Calculations on a Ge-on-As substitution (site 3 of 4) in CoPdAs6 (cobalt palladium arsenide) [C2/m] (1/24 substitution) with DFT-HSE06 yield a substitution energy of -0.20 eV. With DFT-r2SCAN, we obtain for a Cd-on-Cu substitution in Sr2CuO2At [R-3m] (1/4 substitution) a net spin moment of the cell of 1 μB and a largest spin moment on one atom of 0.180 μB. With DFT-PBEsol, we obtain for MgHgS2 (magnesium mercury sulfide) [Cm] a volume of 21.6 Å³ per atom. With DFT-PBEsol, we obtain for Lu3ScGe4 [Cm] a density of states within about 0.4 eV of the Fermi level of 0.459 states/eV per atom, a shear modulus (Hill average) of 61.01 GPa, a Young's modulus (Hill average) of 150.5 GPa, a highest zone-centre vibration of the computed cell of 239.4 cm⁻¹, an energy of mixing from ScGe and LuGe in the Cmcm structure of 6.454 meV/atom and a Poisson's ratio (Hill average) of 0.233. With SevenNet-0 (machine-learned potential), we obtain for CaRh2GeP [I4mm] a bulk modulus of 106 GPa. With DFT-PBEsol, we obtain for the (110) face of Fe-Pt-Zn compound FePt4Zn [P4/mmm] (film thickness 7.7 Å) a mean distance to the nearest neighbour of 2.593 Å, a distance between the film's outermost nuclei of 6.162 Å and a shortest distance between two atoms of 2.548 Å. Calculations on the (10-10) face of Co-Pt compound CoPt [P-3m1] (film thickness 9.2 Å) with DFT-PBEsol (remark: doubtful: the cells may differ in a second way, such as a distortion that only some of them made, so their differences needn't come from the stated change) yield a work function of 5.36 eV. With DFT-PBEsol, we obtain for a neutral H interstitial in MgCdSSe [P3m1] (48-atom cell) (remark: doubtful) a net spin moment of the cell of 0.249 μB and a largest spin moment on one atom of 0.007 μB. Calculations on a Ga-on-Al substitution (site 2 of 2) in Sr3LaTaAl3O12 [Amm2] (1/6 substitution) with DFT-HSE06 yield a substitution energy of 3.21 eV. Calculations on a Ni-on-Pt substitution in Mg-Pt-In compound MgPtIn4 [I4/mcm] (1/4 substitution) with r2SCAN+rVV10 yield a substitution energy of 1.47 eV. With optB88-vdW, we obtain for Cl substituting for S in 2H-NbS2 [P63/mmc] (1 in 16) (remark: doubtful: the cells may differ in a second way, such as a distortion that only some of them made, so their differences needn't come from the stated change) a density of states within about 0.4 eV of the Fermi level of 0.604 states/eV per atom. Calculations on Cd2Hg2SeTe3 [P-4m2] with DFT-PBEsol yield a shear modulus (Hill average) of 14.02 GPa, a Young's modulus (Hill average) of 38.02 GPa, an elastic constant C11 of 67.19 GPa, an elastic constant C12 of 27.45 GPa and an elastic constant C13 of 38.31 GPa. With DFT-HSE06, we obtain for ZnCr2Se4 [Fd-3m] a net magnetic moment of 0.86 μB per atom. As measured, it has a saturation moment per atom of 0.82 μB (spinel, in a saturating field, 5 K, magnetometry). With DFT-HSE06, we obtain for the (010) face of K2PdS2 (potassium palladium sulfide) [Cmc21] (film thickness 5.7 Å) an ionization potential of 3.36 eV. With rVV10, we obtain for Pt4SeS5Te2 [P1] a volume of 21.1 Å³ per atom. Calculations on a Cd-on-W substitution in BaWO4 (barium tungsten oxide) [C2/c] (1/4 substitution) with DFT-HSE06 yield a calculated gap between filled and empty levels of 2.561 eV, a net spin moment of the cell of 4 μB and a largest spin moment on one atom of 0.760 μB.